Simulation summary

HfZrO4 (Pc), -1.5% biaxial strain in the (001) plane, other dimensions held by r2SCAN => hole conductivity effective mass (directional harmonic mean) 2.002 m_e, strain energy per atom 9.559 meV/atom, mean in-plane stress σ∥ (positive = tensile) -8.997 GPa
HfTiO4 (I-4m2), +1.5% biaxial strain in the (110) plane, other dimensions held by SCAN (remark: doubtful) => hole conductivity effective mass (directional harmonic mean) 2.696 m_e
paraelectric LiNbO3, under 10 GPa by PBE (remark: doubtful) => hole conductivity effective mass (directional harmonic mean) 0.828 m_e
F8 Ge1 Sn1 Sr2 (P4mm) by rVV10 => hole conductivity effective mass (directional harmonic mean) 5.335 m_e
Cd1 Hg2 Mg2 Te5 (I-4m2), (110)-plane biaxial strain: +1.5% by PBE => hole conductivity effective mass (directional harmonic mean) 0.163 m_e
Ge2 O8 Si1 Sn1 (Immm), uniaxial strain ε = +4.5% along [001] by PBEsol => hole conductivity effective mass (directional harmonic mean) 1.462 m_e, strain energy per atom 19.95 meV/atom, stress along the uniaxial loading direction (positive for tension) 14.06 GPa
GaAl2PAs2 (I-4m2), at 2 GPa by TPSS => hole conductivity effective mass (directional harmonic mean) 0.244 m_e
C1 Si9 (I-4) by PBEsol => hole conductivity effective mass (directional harmonic mean) 0.348 m_e
Mo2S3Te (Imm2) by LDA => hole conductivity effective mass (directional harmonic mean) 0.862 m_e
anti-CdCl2-type Cs2O (R-3m) by PBEsol => hole conductivity effective mass (directional harmonic mean) 2.312 m_e
Mg3HgZn2O6 (Cm) by PBEsol (remark: doubtful) => hole conductivity effective mass (directional harmonic mean) 0.994 m_e
Rb2MgZnF6 (P4/mmm), +1.5% biaxial strain in the (001) plane, other dimensions held by PBEsol (remark: doubtful) => hole conductivity effective mass (directional harmonic mean) 1.206 m_e
Cu1 Li1 S1 (P63/mmc), (0001)-plane biaxial strain: +1% by LDA (VWN) => hole conductivity effective mass (directional harmonic mean) 0.257 m_e
GeSc2Se2Te2 (Imm2) by PBE (remark: doubtful) => hole conductivity effective mass (directional harmonic mean) 0.277 m_e
α-CsSO2F (Pnma), -2% biaxial strain in the (001) plane by WC => hole conductivity effective mass (directional harmonic mean) 9.335 m_e
Zn4S3Te (P3m1) by AM05 => hole conductivity effective mass (directional harmonic mean) 0.274 m_e
Ga1 In1 O3 (R3c), (0001)-plane biaxial strain: +1.5% by PBE => hole conductivity effective mass (directional harmonic mean) 1.672 m_e, strain energy per atom 5.432 meV/atom, mean in-plane stress σ∥ (positive = tensile) 5.200 GPa
LiNbO3-type MgTiO3 (R3c) by PBEsol => hole conductivity effective mass (directional harmonic mean) 1.820 m_e, GH 83.90 GPa, polycrystalline Young's modulus (Hill) 216.3 GPa, elastic stiffness constant C11 318.4 GPa, elastic stiffness constant C12 128.3 GPa
matlockite-type SrFCl (P4/nmm), under uniaxial strain of +3% in the [100] direction, other dimensions fixed by LDA => hole conductivity effective mass (directional harmonic mean) 1.423 m_e
Cl2 In1 Se2 Y1, two-dimensional crystal by PBEsol => hole conductivity effective mass (directional harmonic mean) 0.960 m_e
ZrSi5N8 (Pm) by GFN1-xTB (tight binding) => hole conductivity effective mass (directional harmonic mean) 2.106 m_e
cubic KTaO3, (001)-plane biaxial strain: -3.6% by SCAN (remark: doubtful) => hole conductivity effective mass (directional harmonic mean) 1.416 m_e
CuAu-I GaAlAs2, (001)-plane biaxial strain: -1.5% by PBEsol+D3 => hole conductivity effective mass (directional harmonic mean) 0.135 m_e
Al2 Bi1 O6 Sc1 (R3) by LDA => hole conductivity effective mass (directional harmonic mean) 1.641 m_e
wurtzite InP by PBEsol => hole conductivity effective mass (directional harmonic mean) 0.145 m_e; vs lab value: InP (P63mc): hole mass = 0.81 m_e (nanostructure, along c, magneto-photoluminescence up to 29 T)
β-NaFeO2-type MgSiN2, +2.25% [010]/[001] shear strain by LDA => hole conductivity effective mass (directional harmonic mean) 1.374 m_e, strain energy per atom 2.066 meV/atom, stress in shear 2.818 GPa
Al2 Hf1 O6 Sr1 (P4/mmm) by r²SCAN+rVV10 => hole conductivity effective mass (directional harmonic mean) 1.736 m_e
C3 Si2 (R3m), (0001)-plane biaxial strain: +1.5% by PBEsol => hole conductivity effective mass (directional harmonic mean) 0.603 m_e, strain energy per atom 7.582 meV/atom, mean in-plane stress σ∥ (positive = tensile) 8.139 GPa
InAgZr2O6 (I-42m) by PBE => hole conductivity effective mass (directional harmonic mean) 2.337 m_e
Ge4SSe3 (Pm), -0.5% uniaxial strain along [010] by PBE (remark: doubtful) => hole conductivity effective mass (directional harmonic mean) 0.602 m_e
Hf2 O8 Si1 Zr1 (Amm2) by PBE (remark: doubtful) => hole conductivity effective mass (directional harmonic mean) 4.669 m_e
Ge1 O8 Si2 Sn1 (Pm) by PBEsol => hole conductivity effective mass (directional harmonic mean) 1.368 m_e